formula & space group & method & result & measured \\
\hline
NbAu₂ & P6/mmm, hexagonal & vdW-DF-cx & a 4.631 Å; c-axis lattice parameter 2.733 Å & a = 4.63, c = 2.73 Å (diffraction) \\
cubic barium yttrium tantalate & - & hybrid DFT (HSE06) & a 8.443 Å & a = 8.435 Å (diffraction) \\